fcc Ir [#225], P = 10 GPa / DFT-PBE / volume 14.1 Å³ per atom [expt.: Ir (Fm-3m) at ambient pressure: volume = 14.15 Å³/atom (diffraction)]